DFT results

FeAsO4 [Imma] by r2SCAN+U => cell volume per atom 13.3 Å³/atom; vs measured: volume = 13.14 Å³/atom (293 K, diffraction)
YLaGe [Cm] by r2SCAN => cell volume per atom 29.0 Å³/atom
Mn6CoRu [Cmmm] by r2SCAN => cell volume per atom 13.5 Å³/atom
PtCuAu14 [Amm2] by r2SCAN => cell volume per atom 17.1 Å³/atom
Cu3Ti4Sc2N3 [C2/c] by r2SCAN => cell volume per atom 12.9 Å³/atom
Zr4C2BiSb [P-6m2] by r2SCAN => cell volume per atom 18.4 Å³/atom
C8H12Br2O4 [P2_1/c] by r2SCAN+rVV10 => cell volume per atom 10.4 Å³/atom
Ni3Mn2NbP6O24 [P1] by r2SCAN+U => cell volume per atom 12.1 Å³/atom
Sc3SiC3 [Cmcm] by r2SCAN => cell volume per atom 13.3 Å³/atom
Cs2CaPaS4 [P2/m] by r2SCAN+rVV10 => cell volume per atom 29.9 Å³/atom
La5CaS8 [I-4] by r2SCAN => cell volume per atom 23.8 Å³/atom
C3H5N9O3 [P2_1] by r2SCAN+rVV10 => cell volume per atom 9.5 Å³/atom; vs measured: volume = 9.95 Å³/atom (100 K, diffraction)
InPd3Ba3 [Cmcm] by r2SCAN => cell volume per atom 29.4 Å³/atom
Sc2Cd3Ge3O12 [Ia-3d] by r2SCAN => cell volume per atom 12.1 Å³/atom; vs measured: volume = 12.08 Å³/atom (diffraction)
Ni4SrP6 [C2/c] by r2SCAN => cell volume per atom 14.8 Å³/atom
Sr5Pu3O12 [Amm2] by r2SCAN+U => cell volume per atom 15.8 Å³/atom
Al4PtIr3 [P4/mmm] by r2SCAN => cell volume per atom 13.7 Å³/atom
AcTlCl [R-3m] by r2SCAN+rVV10 => cell volume per atom 31.0 Å³/atom
Zn3Pt2RhZr3 [P-62m] by r2SCAN => cell volume per atom 17.1 Å³/atom
GdAl3B4O12 [C2] by r2SCAN => cell volume per atom 9.1 Å³/atom; vs measured: volume = 9.08 Å³/atom (diffraction)
ZrMgY2N [P4/mmm] by r2SCAN => cell volume per atom 21.5 Å³/atom
C8H10KNO6S [P-1] by r2SCAN+rVV10 => cell volume per atom 10.0 Å³/atom
N-melilite (Y2Si3O3N4) by r2SCAN => cell volume per atom 11.8 Å³/atom
IrCo4S8 [C2/m] by r2SCAN => cell volume per atom 15.4 Å³/atom